Simulation summary

HSE06 hybrid DFT predicts that Al3VZr2 [No. 166] (-2.4% strain applied along the [0001] axis) (remark: doubtful; without LO-TO splitting) has an ω_max(Γ) of 460 cm⁻¹.
PET-OMAD-S (machine-learned potential) gives CdLiKSe2 [No. 119] a G_Hill of 9.76 GPa, a VRH-averaged elastic modulus E of 25.72 GPa, an elastic modulus C11 of 56.97 GPa, an elastic modulus C12 of 8.51 GPa, an elastic modulus C13 of 10.97 GPa and an elastic modulus C33 of 39.35 GPa.
HSE06 hybrid DFT predicts that Ni2YSi2 [No. 139] (-2% biaxial strain parallel to (110)) has a wavenumber of the lowest-lying optical phonon at the Brillouin zone centre (negative if imaginary) of 109.6 cm⁻¹.
r2SCAN meta-GGA predicts that AlMoTaTi [No. 216] (remark: doubtful) has an avg. Fermi velocity v_F of 2.297 10⁵ m/s.
rev-vdW-DF2 predicts that TiHf2Te6 [No. 164] has an E_form of -0.8 eV atom⁻¹.
r2SCAN meta-GGA gives AlBP2 [No. 115] (at 8 GPa) a volume change of -5.894 %.
vdW-DF2 predicts that Mg2KRbSb2 [No. 99] (remark: doubtful) has a direction-averaged hole mass m_h (harmonic mean) of 0.552 mₑ.
mBEEF gives In2BaH2 [No. 164] a computed bandgap of 0.0 eV.
DFT (PBEsol) gives CdAs2 [No. 98] an average volume per atom of 25 Å³ per atom.
r2SCAN meta-GGA predicts that Fr2Ga2As2O [C2/m] has a wavenumber of the lowest-lying optical phonon at the Brillouin zone centre (negative if imaginary) of 37.70 cm⁻¹.
GFN1-xTB (tight binding) predicts that Si2Ge3 [No. 74] has an average volume per atom of 23 Å³ per atom.
HSE06 hybrid DFT gives LiScS2 [No. 156] a computed E_g^dir of 3.768 eV.
vdW-DF2 gives A-type Y2O3 [No. 164] an average volume per atom of 14 Å³ per atom. In experiments on Y2O3 (Ia-3), the volume is 15.07 Å³/atom (298 K, diffraction).
r2SCAN meta-GGA predicts that GaAl2B2Sb5 [R3m] (-0.5% uniaxial strain along [0001]) has a mean lateral strain ε_lat of 0.109 %.
optB88-vdW predicts that Cu2Ni3La [No. 191] (-1.2% biaxial strain parallel to (0001)) has an average volume per atom of 15 Å³ per atom.
DFT (PBEsol) gives CdCa4SrS6 [No. 12] a S-wave velocity of the polycrystalline material of 3.275 km/s and an elastic-constant Debye temperature T_D of 383.0 K.
PET-MAD-S 1.6 (machine-learned potential) predicts that SnRbSe2F [No. 11] has an E_form of -1.5 eV atom⁻¹.
LC-ωPBE gives PbSiO3 [No. 221] a computed E_g^dir of 8.935 eV.
DFT (PBEsol) gives TiHfSi2S8 [No. 119] an average volume per atom of 20 Å³ per atom.
DFT (PBEsol) gives Sr2Al3Zn [R-3m] an average volume per atom of 23 Å³ per atom.
r2SCAN+D4 predicts that PoAlGaS4 [I-4] has an average volume per atom of 24 Å³ per atom.
LAK predicts that Hf2CN [P4/nmm] has a computed bandgap of 0.0 eV.
HSE06 hybrid DFT predicts that Si2CN4 [No. 41] (-2.4% strain applied along the [100] axis) has a wavenumber of the lowest-lying optical phonon at the Brillouin zone centre (negative if imaginary) of 102.1 cm⁻¹.
DFT (PBEsol) predicts that B3NP2 [No. 44] has an E_form of -0.4 eV atom⁻¹.